Compound & Symmetry & Case & Method & Volume [Å^3/atom] & lab value \\
\hline
Zr2N2O & I4/mmm, no. 139 & - & DFT-PBEsol & 17.5 & - \\
MgNaAsO4 & I-4, no. 82 & 20 GPa & MACE-MPA-0 (machine-learned potential) & 11.6 & - \\
Zn2SrF6 & C2/m, no. 12 & under biaxial strain of +2.4% in the (001) plane & DFT-r2SCAN & 15.0 & - \\
LuSrO4 & Cm, no. 8 & - & WC & 14.0 & - \\
MoRbF6 & R-3, no. 148 & - & DFT-PBEsol & 16.6 & - \\
ScGa2Al3 & P-4m2 & - & DFT-PBEsol & 17.7 & - \\
SbP3 & R3, no. 146 & - & r2SCAN+D4 & 22.6 & - \\
Ga2AgNaS4 & I-4, no. 82 & - & DFT-HSE06 & 22.5 & - \\
PtLuGe3 & I4mm, no. 107 & - & DFT-PBEsol & 18.9 & - \\
MoVTa2C4 & R3m, no. 160 & - & DFT-r2SCAN & 10.4 & - \\
Cd4STeSe2 & Pc, no. 7 & - & DFT-PBEsol & 28.6 & - \\
ordered Hg0.8Zn0.2S & I-4m2, no. 119 & - & Stillinger-Weber (force field) & 24.0 & - \\
Cd4BiTeSBr & I-4m2 & - & rVV10 & 27.3 & - \\
Sn7C & P-43m, no. 215 & - & DFT-r2SCAN & 29.7 & - \\
Al4Fe5Si & P4/mmm, no. 123 & under biaxial strain of -1.5% in the (110) plane & DFT-PBEsol & 11.0 & - \\
Bi4S4Br2ICl & Fmm2 & - & SCAN+rVV10 & 31.3 & - \\
AlGaO3 & R3m, no. 160 & 1 GPa & r2SCAN+D3(BJ) & 9.7 & - \\
YAgSi & P-62m & - & DFT-PBEsol & 19.3 & - \\
Ag3InAu4Sr4 & P1, no. 1 & - & PET-OMAD-S (machine-learned potential) & 24.5 & - \\
CuPd3Mn2 & P4/mmm, no. 123 & - & BEEF-vdW & 14.9 & - \\
W2MgCaO8 & I-4, no. 82 & - & PET-OMat-S (machine-learned potential) & 12.5 & - \\
chalcopyrite magnesium silicon phosphide & - & 1 GPa & PBEsol+D3(BJ) & 19.9 & MgSiP2 (I-42d) at ambient pressure: volume 20.65 Å³/atom (diffraction) \\
MnCo & Pm-3m, no. 221 & - & SCAN+rVV10 & 11.4 & - \\
Pb3Sn2Si3 & Cmm2, no. 35 & - & DFT-PBEsol & 30.6 & - \\
ZnAgPtPd & I4/mmm, no. 139 & - & SevenNet-0 (machine-learned potential) & 15.6 & - \\
silicon carbide & Cmmm, no. 65 & - & PBEsol+D3(BJ) & 14.3 & SiC (R3m): volume 10.35 Å³/atom (diffraction) \\
ZnHg2Be2S5 & I-4m2, no. 119 & under uniaxial strain of -2.4% in the [110] direction & PET-MAD-S 1.6 (machine-learned potential) & 19.4 & - \\
NbLa2KO6 & C2/m, no. 12 & under biaxial strain of -1% in the (001) plane & PET-MAD-S 1.6 (machine-learned potential) & 15.6 & - \\
MgZn3Zr4Bi4 & I4mm & - & DFT-HSE06 & 23.1 & - \\
trigonal lithium niobate & - & - & AM05 & 10.6 & volume 10.62 Å³/atom (293 K, diffraction) \\
InTlNa2Cl4 & P2/m, no. 10 & - & DFT-r2SCAN & 27.0 & - \\
Sc3AlN4 & Pm-3m & at 5 GPa & DFT-r2SCAN & 10.6 & - \\